Calculated properties

orthorhombic Nb2Ti6VZn3 [Cmmm, No. 65], (001) biaxial strain, ε = -2.4% / HISS / density of states within about 0.4 eV of the Fermi level: 0.709 states/eV per atom / energy relative to the unstrained cell: 5.642 meV/atom / mean in-plane stress, positive in tension: -1.627 GPa
cubic IrMgPtTi [F-43m, No. 216] / r2SCAN+SOC / energy of formation: -0.82 eV/atom
trigonal Cl6LiRbSn [P312, No. 149], at a pressure of 4 GPa / HISS / theoretical smallest direct gap: 5.091 eV
tetragonal AuCu2Zn3 [P4/mmm, No. 123], using the Pt2AuZn3 cell parameters / rSCAN / theoretical band gap: 0.00 eV
monoclinic Lu2O7Zr2 [C2/m, No. 12] / HSE06 / theoretical band gap: 5.82 eV
K2Na2GeO4 [C2/m] / r2SCAN+D3(BJ) (remark: without LO-TO splitting) / top optical phonon: 563 cm-1
cubic MgO2 [Pa-3, No. 205], (001) biaxial strain, ε = -4.5% / HSE06 / lowest optical phonon at the zone centre (negative if imaginary): 208.9 cm⁻¹
trigonal AgBr6GeTl [P312, No. 149] / HSE06 / lowest optical phonon at the zone centre (negative if imaginary): 10.59 cm⁻¹
SnGe3S2Se2 [R3m] / HSE06 / volume: 23.4 Å³/atom
trigonal AlHgISe [P3m1, No. 156] / PBEsol (remark: doubtful: it relaxed to a cell whose proportions differ from the given one's by over 8%) / hole mass (harmonic mean over directions): 0.592 m_e / shear modulus (Hill average): 9.98 GPa / Young's modulus (Hill average): 25.21 GPa / elastic constant C11: 55.47 GPa / elastic constant C12: 16.02 GPa
monoclinic ordered Cs0.5K0.5O [C2/c, No. 15] / LDA / mean electron mass: 0.94 m_e
Na2K2SSe [P4mm] / r2SCAN+rVV10 (remark: doubtful) / hole mass (harmonic mean over directions): 1.731 m_e
orthorhombic SnZr [Cmcm, No. 63] / HSE06 / density of states within about 0.2 eV of the Fermi level: 0.379 states/eV per atom
1T-HfS2 [P-3m1], at 8 GPa / HSE06+D3 / theoretical smallest direct gap: 2.279 eV
CdGaAsTe [R3m] / MACE-MPA-0 (machine-learned potential) / volume: 30.0 Å³/atom
KRhS2 [P-3m1] / r2SCAN / hole mass (harmonic mean over directions): 1.330 m_e
hexagonal Ni3SbSn2 [P6/mmm, No. 191] / PBEsol / energy of formation: -0.23 eV/atom
ScAlN2 [Pmmn] / PET-OMat-S (machine-learned potential) / volume: 10.1 Å³/atom
Rb2LiAlCl6 [Fm-3m] / evGW0@r2SCAN / theoretical band gap: 7.35 eV
Ni3Au3Ag2 [Fmm2] / r2SCAN (remark: doubtful) / net moment: 0.20 μB/atom
trigonal ordered CsLaS0.5Se1.5 [P3m1, No. 156] / OFR2 / volume: 34.0 Å³/atom
triclinic Br5ClInSr2Tl [P1, No. 1] / r2SCAN (remark: doubtful: two programs disagree under PBEsol) / hole mass (harmonic mean over directions): 5.999 m_e
K2LiAs [R3m] / HSE06 / theoretical smallest direct gap: 0.802 eV
triclinic Ag4GeS6Ti [P1, No. 1] / PET-OMAD-S (machine-learned potential) / shear modulus (Hill average): 12.68 GPa / Young's modulus (Hill average): 35.24 GPa / highest zone-centre vibration of the computed cell: 435.8 cm⁻¹ / energy of mixing from Ag2GeS3 and Ag2TiS3 in the Cc structure: -3.939 meV/atom / Poisson's ratio (Hill average): 0.390 / longitudinal speed of sound in a polycrystal: 3.821 km/s
rhombohedral AgLaNiZn [R3m, No. 160] / vdW-DF (remark: without LO-TO splitting) / top optical phonon: 177 cm-1
monoclinic Ga6InN4Sb3 [Cm, No. 8] / mTASK / theoretical band gap: 0.00 eV
tetragonal GaLuNY2 [P4/mmm, No. 123] / r2SCAN+SOC / theoretical band gap: 0.00 eV
trigonal Be3Se4Sn3Te2 [P3m1, No. 156] / PET-MAD-S 1.6 (machine-learned potential) / volume: 28.6 Å³/atom
trigonal Li3S3ScTe3Y2 [P31m, No. 157] / PBEsol (remark: doubtful) / mean electron mass: 1.05 m_e
Ca2ScRuO6 [Fm-3m] / r2SCAN (remark: not the ground state) / lowest optical phonon at the zone centre (negative if imaginary): -223.8 cm⁻¹
tetragonal GePt3 [I4/mcm, No. 140] / r2SCAN / density of states within about 0.4 eV of the Fermi level: 0.356 states/eV per atom
trigonal PSi [P-3m1, No. 164] / revM06 / theoretical smallest direct gap: 4.031 eV; vs lab value: PSi (Cmc21): band gap = 1.71 eV